Computed values

In3GaAs2Bi2 [P-4m2, No. 115] by PBEsol+D3 (remark: without LO-TO splitting) => highest zone-center phonon 208 cm⁻¹
MgCuP [Pnma, No. 62], under biaxial strain of +2% in the (100) plane by DFT (PBEsol) => lattice constant a 6.390 Å, lattice constant b 3.891 Å, lattice constant c 7.185 Å, density 4.418 g/cm³, mean distance to the nearest neighbour 2.476 Å, shortest distance from P to its first shell of neighbours 2.412 Å; vs experiment: MgCuP (Pnma): a = 6.538, b = 3.839, c = 7.175 Å (powder XRD, on the paper's own axes)
Sn2BiTaO6 [Fm-3m, No. 225] by MACE-MPA-0 (machine-learned potential) => lowest optical phonon at the zone centre (negative if imaginary) -221.4 cm⁻¹
PtAgCuNi [Pmmm], on the lattice of PtAgCuAl by DFT (PBEsol) => magnetic moment 0.05 μB per atom
Ba2ZrSnO6 [P4/mmm, No. 123] by rigid-ion Morse (force field) => bulk modulus 166 GPa
Mn3Ni6InGa2 [P-3m1], -2.4% biaxial strain in the (0001) plane by DFT (PBEsol) => magnetic moment 1.01 μB per atom
Y2GeSiO7 [C2/m], C2/m order with 100% unlike pairs by DFT (PBEsol) => formation energy -3.00 eV per atom
Re2SeTe3 [P3m1, No. 156] by DFT (PBEsol) (remark: doubtful) => magnetic moment 0.13 μB per atom
Zn5S3SeTe [R3m, No. 160] by MACE-MPA-0 (machine-learned potential) => formation energy -0.69 eV per atom
K3Cl2I [P-6m2, No. 187] by DFT-LDA => hole mass (harmonic mean over directions) 0.946 m_e, shear modulus (Hill average) 9.10 GPa, Young's modulus (Hill average) 23.78 GPa, elastic constant C11 27.97 GPa, elastic constant C12 16.27 GPa
Ga6As5Sb [Cm, No. 8] by PET-OMat-S (machine-learned potential) => lowest optical phonon at the zone centre (negative if imaginary) 42.82 cm⁻¹
Ba2SnTiO6 [P4/mmm], +0.8% biaxial strain in the (001) plane by DFT (PBE) => volume 14.0 Å³ per atom
In3As2Sb [Imm2, No. 44] by rev-vdW-DF2 => volume 31.9 Å³ per atom
Bh CoPt, at the lattice parameters of CoAg by DFT (PBE) => magnetic moment 1.10 μB per atom; vs experiment: unstrained CoPt (P4/mmm): saturation moment per atom = 1.2 μB (magnetization)
NbW2 [I4/mmm], +1.6% biaxial strain in the (001) plane by DFT (PBEsol) => density of states within about 0.2 eV of the Fermi level 0.425 states/eV per atom
V3C2F [P-4m2, No. 115] by DFT (PBEsol) => magnetic moment 0.24 μB per atom
layered hexagonal ScN by DFT (PBEsol) (remark: doubtful) => static dielectric constant 34.6; vs experiment: ScN (Fm-3m): static permittivity = 29.5 (film, spectroscopic ellipsometry)
NbZrCrN3 [I4mm, No. 107] by DFT (PBE) (remark: not the ground state; doubtful: differences from other cells or methods may come from unequal k-meshes, smearings or other settings) => largest spin moment on one atom 2.183 μB
VSnS2Se2 [P3m1, No. 156], under biaxial strain of -0.8% in the (0001) plane by DFT-LDA => volume 20.4 Å³ per atom
LiAlSe2 [R3m] by PBE+D3(BJ) => elastic constant C13 20.55 GPa, elastic constant C33 59.25 GPa, elastic constant C44 12.14 GPa
Tl2ClBr [P4/mmm] by SevenNet-0 (machine-learned potential) => elastic constant C44 4.01 GPa
GaBNP [P3m1, No. 156], external pressure of 15 GPa by DFT (PBE) => lattice constant a 3.118 Å, lattice constant c 5.265 Å, density 4.702 g/cm³, mean distance to the nearest neighbour 1.746 Å, shortest distance from B to its first shell of neighbours 1.558 Å, longest distance from B to its first shell of neighbours 1.558 Å
wurtzite CdSe by DFT (PBE) => density 5.371 g/cm³, mean distance to the nearest neighbour 2.677 Å, lattice constant a 4.374 Å, lattice constant c 7.141 Å, mean distance from the Se site to its 4 nearest neighbours 2.678 Å; vs experiment: density = 5.68 g/cm³ (hexagonal, single crystal, 293 K), a = 6.05 Å
Cd5S4Se [Immm, No. 71] by MACE-MPA-0 (machine-learned potential) => shear modulus (Hill average) 29.74 GPa, Young's modulus (Hill average) 77.77 GPa
BaZrO2 [R3m], -1% uniaxial strain along [0001] by DFT (PBEsol) => mean Fermi velocity 1.776 10⁵ m/s
Sc2PbSnO6 [R3, No. 146], under +6.75% shear between [1-100] and [11-20] by MACE-MPA-0 (machine-learned potential) => energy relative to the unstrained cell 11.16 meV/atom, shear stress 3.931 GPa
Rb2PbSnI6 [P4/mmm, No. 123] by DFT (PBE) => density 4.106 g/cm³, mean distance to the nearest neighbour 3.409 Å, lattice constant a 6.337 Å, lattice constant c 12.67 Å, mean distance from the Rb site to its 12 nearest neighbours 4.481 Å
Hf2TiSe4Te2 [P3m1], +1.6% biaxial strain in the (0001) plane by PBE+D3(BJ) (remark: doubtful) => density of states within about 0.2 eV of the Fermi level 0.228 states/eV per atom
Sn2Re2SeTe7 [P3m1, No. 156] by r2SCAN+rVV10 => density of states within about 0.4 eV of the Fermi level 0.602 states/eV per atom
Nb3RuN4 [P3m1, No. 156] by DFT (PBEsol) => volume 10.5 Å³ per atom
Sn2Re2S7Se [P3m1, No. 156] by r2SCAN meta-GGA => density of states within about 0.4 eV of the Fermi level 0.309 states/eV per atom
HfZr3C3N [R3m, No. 160] by DFT (PBEsol) => formation energy -1.24 eV per atom